DFT results

- Ca3PBrI2 [Pm, monoclinic]: PBEsol+D3(BJ) calculated direct band gap 2.208 eV
- MoSSe [Cm, monoclinic], (100)-plane biaxial strain: +2.25%, cell clamped out of plane: HISS+SOC calculated direct band gap 1.548 eV
- KNa2MgH5 [Immm]: HSE06 calculated direct band gap 4.479 eV
- Hf2SnS3Se3 [P3m1, trigonal], biaxially strained by +1.5% in the (0001) plane: r2SCAN calculated direct band gap 1.462 eV
- Na2SrSnTe4 [I-42m]: MS2 calculated direct band gap 0.827 eV
- HfTiN2O [I4mm, tetragonal], (110)-plane biaxial strain: +1.6%, cell clamped out of plane: HSE12 calculated direct band gap 2.827 eV
- ZnMoO4 [P2/c], +1.5% uniaxial strain along [001]: LC-ωPBE calculated direct band gap 9.180 eV, total energy per atom referenced to zero strain 1.517 meV per atom, tension-positive uniaxial stress 2.888 GPa; vs measured: unstrained ZnMoO4 (P2/c): band gap 3.17 eV (powder, diffuse reflectance)
- GeSi3 [P-4m2, tetragonal], biaxially strained by +1.5% in the (001) plane: sX-LDA calculated direct band gap 0.680 eV
- Al4Se3S3 [Cm, monoclinic]: evGW0@PBEsol calculated direct band gap 2.663 eV
- WSTe [R3m, rhombohedral], biaxially strained by -0.5% in the (0001) plane: N12 calculated direct band gap 1.538 eV
- CsYSe2 [R-3m, rhombohedral], lattice fixed to that of CsLaSe2: HSE03 calculated direct band gap 3.191 eV
- Cs2FeCdC6N6 [Fm-3m], at 4 GPa: HSE06 calculated direct band gap 6.125 eV
- 4H-SiC [P63mc], +3% biaxial strain in the (10-10) plane: PBEsol calculated direct band gap 3.050 eV; vs measured: unstrained SiC (3C, F-43m): smallest direct gap 6.0 eV (298 K)
- PbSnSSe [P2/m, monoclinic], biaxially strained by -1.6% in the (010) plane: r2SCAN+rVV10+SOC (remark: doubtful: the gap is so narrow that the bands may be crossed or inverted) calculated direct band gap 0.216 eV
- GaTaO4 [Cmmm], +3% uniaxial strain along [100], other dimensions held: HSE06 calculated direct band gap 3.432 eV
- LaCu2BiO2Se2 [P4mm, tetragonal], biaxially strained by +0.5% in the (100) plane: HSE06 calculated direct band gap 1.017 eV, total energy per atom referenced to zero strain 0.405 meV per atom, avg. in-plane stress (+ = tension) 0.725 GPa
- Sr2Ca2Bi2S [I4/mmm, tetragonal], -4.5% uniaxial deformation along [001]: HSE06 calculated direct band gap 1.024 eV, total energy per atom referenced to zero strain 19.72 meV per atom, tension-positive uniaxial stress -4.351 GPa
- InAlN2 [I-42d, tetragonal], -1.5% uniaxial deformation along [001]: HSE06 calculated direct band gap 2.528 eV; vs measured: Al0.5In0.5N (alloy, wurtzite, P63mc): optical gap 2.56 eV (film, sputtered on sapphire, degenerate n-type 10^20-10^21 cm-3, Burstein-Moss shifted)
- rutile SnO2 [P4_2/mnm, tetragonal], biaxially strained by +2.4% in the (110) plane: HISS calculated direct band gap 3.476 eV; vs measured: unstrained SnO2 (rutile, P42/mnm): band gap 3.62 eV (298 K)
- Al4HfTiO10 [Amm2, orthorhombic]: HSE06 calculated direct band gap 5.149 eV
- BaSr2Bi2 [P-3m1]: PBEsol+D3 (remark: doubtful: it relaxed to a cell whose proportions differ from the given one's by over 8%) calculated direct band gap 0.760 eV
- TiZr3SSe7 [P3m1, trigonal]: HSE06+D3(BJ) calculated direct band gap 0.727 eV
- Zn2SiO4 [I-42m, tetragonal], +0.5% uniaxial deformation along [001]: PBEsol calculated direct band gap 3.184 eV; vs measured: unstrained Zn2SiO4 (willemite, R-3): band gap 5.4 eV
- YInGe2O7 [C2, monoclinic], biaxially strained by -2% in the (001) plane: vdW-DF-C09 calculated direct band gap 3.021 eV